DFT results

[DFT-PBEsol] MgZn3O4 [Pm]: computed widest gap near the Fermi level = 1.220 eV, computed gap between filled and empty levels = 1.220 eV [experiment: MgZn3O4 (alloy, P63mc): band gap 3.83 eV (film, optical absorption)]
[HSEsol] PbClBr(110) slab [Pnma], 5.9-Å-thick slab: ionization potential = 7.37 eV
[DFT-r2SCAN] aluminum diboride (AlB2) [P6/mmm], (11-20) face, 4.5-Å-thick slab: surface energy = 2.32 J/m²
[PET-OMAD-S (machine-learned potential)] HfSnPt2Se8 [C2/m], neutral Se vacancy defect (site 2 of 4), pure-element reservoirs, 24-atom supercell (remark: doubtful: it includes the strain energy of another functional's geometry): defect formation energy = 1.93 eV
[EAM (force field)] Zr2CoNi(100) slab [P21/m], 9.8-Å-thick slab: surface energy = 2.02 J/m²
[Stillinger-Weber (force field)] Hg2SeTe [Pmn21]: volume = 30.8 Å³ per atom
[PET-OMat-S (machine-learned potential)] Sr7CaNi2S12 [R32]: volume = 23.5 Å³ per atom
[v2-sregTM] La2CuSi2 [C2/m]: density of states within about 0.4 eV of the Fermi level = 0.619 states/eV per atom
[PET-OMAD-S (machine-learned potential)] Li2BaCd2Ge2 [R-3m], Ge-site Pb, sublattice concentration 1/8: substitution energy = 0.35 eV
[DFT-HSE06] L12 MnNi3 [Pm-3m]: density of states within about 0.4 eV of the Fermi level = 0.336 states/eV per atom, spin polarisation near the Fermi level = -31.89 %, largest spin moment on one atom = 3.897 μB [experiment: ordered moment 3.2 μB (for Mn, ordered alloy)]
[DFT-HSE06] PtAg [P-3m1], (10-10) surface, 9.6 Å film (remark: doubtful: it includes the strain energy of another functional's geometry): surface energy = 1.14 J/m²
[DFT-r2SCAN] InNiO3(001) slab [Pnma], 5.1-Å-thick slab: surface energy = 1.37 J/m²
[SG4] TaIr [Pmma], Ta-site Cu (site 2 of 2), sublattice concentration 1/12 (remark: doubtful: it includes the strain energy of another functional's geometry): substitution energy = 1.18 eV
[DFT-PBEsol] Ta2RuNiSi2 [R3m]: elastic constant C13 = 139.6 GPa, elastic constant C33 = 340.7 GPa, elastic constant C44 = 83.54 GPa, Poisson's ratio (Hill average) = 0.314, longitudinal speed of sound in a polycrystal = 5.617 km/s, transverse speed of sound in a polycrystal = 2.927 km/s
[PBEsol+D3(BJ)] silica (SiO2) [I-42d], Si-site Pb, sublattice concentration 1/16 (remark: doubtful: it includes the strain energy of another functional's geometry): substitution energy = 7.36 eV
[HSE06+D3(BJ)] Fe2SSe [P4mm]: computed band gap = 0.00 eV
[optB88-vdW] Pt2Cu4Al9 [R3], neutral Al vacancy defect (site 4 of 5), pure-element reservoirs, 30-atom supercell (remark: doubtful: it includes the strain energy of another functional's geometry): defect formation energy = 0.83 eV
[DFT-HSE06] MgY4Ga3 [P4/mmm], Mg-site Ag, sublattice concentration 1/4: substitution energy = -0.52 eV
[DFT-HSE06] WSTe(001) slab [F-43m], 5.1-Å-thick slab: ionization potential = 5.05 eV
[rVV10] RhPoAt [C2/m]: shear modulus (Hill average) = 16.69 GPa, Young's modulus (Hill average) = 43.46 GPa, Poisson's ratio (Hill average) = 0.302
[DFT-r2SCAN] NiMoF6 [R-3], neutral Cu interstitial, 32-atom cell, from the pure elements: defect formation energy = 1.84 eV
[SCAN] Al2GeTe(110) slab [I-42d], 10.5-Å-thick slab: ionization potential = 4.98 eV
[SG4] Sn4P7N [R3] (remark: doubtful: it includes the strain energy of another functional's geometry): energy of mixing from SnN2 and SnP2 in the Pa-3 structure = 49.28 meV/atom
[SevenNet-l3i5 (machine-learned potential)] Sc4ZrNi2Bi [Fmmm], Bi-site Pb, sublattice concentration 1/4 (remark: doubtful: it relaxed to a cell whose proportions differ from the given one's by over 8%): substitution energy = 0.31 eV